Calculated properties

According to PET-OMat-S (machine-learned potential), rhombohedral Ru3Cu4 (R3m, rhombohedral) has a ΔEf of 0.18 eV atom⁻¹. At the r2SCANh level, cubic LiNbRuSi (F-43m, cubic) shows a calculated lowest direct bandgap of 2.101 eV. At the r2SCAN level, InAl7N2As6 (Pmm2) shows a volume per atom of 19.7 Å3/atom. According to HSE06, rhombohedral Ge7Si2C (R3m, rhombohedral) (external pressure of 12 GPa) has a density of states within about 0.2 eV of the Fermi energy of 0.060 states/eV per atom. At the PBEsol level, Y6MoO12 (R-3) shows a bulk modulus B of 154 GPa. According to PBEsol, trigonal Mn2Ga3 (P-3m1, trigonal) has a lowest optical-branch frequency at the BZ center (negative for an imaginary mode) of 89.86 1/cm. According to HSE12s, Sb4SSe5 (C2/m) has a density of states within about 0.2 eV of the Fermi energy of 0.061 states/eV per atom. At the EAM (force field) level, Co3PdNi4 (C2/m) shows a bulk modulus B of 172 GPa. According to r2SCAN, orthorhombic SrYMg4Co2 (Amm2, orthorhombic) (with the lattice vectors of SrYMg4Pt2) has a magnetic moment of 0.35 μB/atom. According to r2SCAN+D3(BJ), triclinic C8H8OSe2 (P-1, triclinic) (external pressure of 0.5 GPa) has a calculated lowest direct bandgap of 2.024 eV. According to LAK, cubic Ta (Fd-3m, cubic) has a density of states within about 0.2 eV of the Fermi energy of 1.054 states/eV per atom. At the CAM-B3LYP level, LiAlTiSe4 (I-4) shows a calculated lowest direct bandgap of 5.510 eV and a median of the optical transition energies of 9.140 eV. At the HSE06 level, rhombohedral Au2SnSb2 (R-3m, rhombohedral) ((0001) biaxial strain, ε = -1.5%) shows a volume per atom of 23.8 Å3/atom. At the r2SCAN+D3(BJ) level, monoclinic Ga4Al2P3As3 (Pm, monoclinic) (uniaxial strain ∥ [100]: +3.6%) shows a direction-averaged hole mass mh (harmonic mean) of 0.203 mₑ. According to HISS, triclinic C12H4F4At2O2 (P-1, triclinic) has a calculated Eg of 2.11 eV. At the r2SCAN level, monoclinic W5Al (C2/m, monoclinic) shows a W-site bond length averaged over the 14 nearest neighbours of 2.912 Å. According to mBEEF, tetragonal Ca3Al2O6 (I4/mmm, tetragonal) has an average electron effective mass of 0.65 mₑ. According to GFN1-xTB (tight binding), trigonal In3PAs2 (P-3m1, trigonal) has a volume per atom of 19.5 Å3/atom. According to PET-OMat-S (machine-learned potential), hexagonal CsY2TlTe4 (P-6m2, hexagonal) ((0001) biaxial strain, ε = -1.2%) has a volume per atom of 37.0 Å3/atom. At the r2SCAN level, Ba2MgAs2 (Ibam) shows a calculated Eg of 0.98 eV. According to PBEsol, tetragonal Rb2VSeCl5 (I4mm, tetragonal) has a calculated Eg of 0.51 eV. According to r2SCAN, cubic Ni4CuIn (F-43m, cubic) has a ΔEf of 0.05 eV atom⁻¹. According to PET-OMAD-S (machine-learned potential), monoclinic Zn2Si2SbPAs2 (C2, monoclinic) has an arithmetic mean of the Voigt and Reuss shear moduli of 40.30 GPa, a VRH-averaged elastic modulus E of 101.4 GPa, a ν_VRH of 0.258, a vL (polycrystal) of 5.163 km s⁻¹, a S-wave velocity of the polycrystalline material of 2.948 km s⁻¹ and a ΘD (elastic) of 348.5 K. At the r2SCAN level, tetragonal Ga5N3As2 (I4/mmm, tetragonal) shows a density ρ of 6.382 g/cm3, a mean distance to the closest neighbouring atom of 2.123 Å, a length of lattice vector a of 3.241 Å, a cell length c of 26.78 Å and a mean first-shell distance ⟨R⟩ for the Ga site of 2.147 Å. At the optB88-vdW level, rhombohedral TiGaBr6 (R-3, rhombohedral) shows a density of states within about 0.2 eV of the Fermi energy of 0.339 states/eV per atom. At the HSE06 level, tetragonal MgCdY6In4 (P4/mmm, tetragonal) shows a ΔEf of -0.51 eV atom⁻¹. At the r2SCAN level, CdSn4Se5 (I4/mmm) shows a ΔEf of -0.45 eV atom⁻¹. According to mBEEF, cubic SrTiO3 (Pm-3m, cubic) has a volume per atom of 12.0 Å3/atom. Experimentally, it has a volume of 11.91 Å³/atom (diffraction). At the MACE-MPA-0 (machine-learned potential) level, tetragonal WRu2Ni (P4/mmm, tetragonal) (remark: without LO-TO splitting) shows a maximum zone-center phonon frequency (no LO-TO splitting) of 206 1/cm. According to LAK, trigonal Hf2TeSe6 (P-31m, trigonal) has a calculated Eg of 1.77 eV. According to HSEsol, trigonal In3Al2BP6 (P3m1, trigonal) has a calculated lowest direct bandgap of 0.584 eV. According to PBEsol, Ni5Cu (P-6m2) has a magnetic moment of 0.48 μB/atom.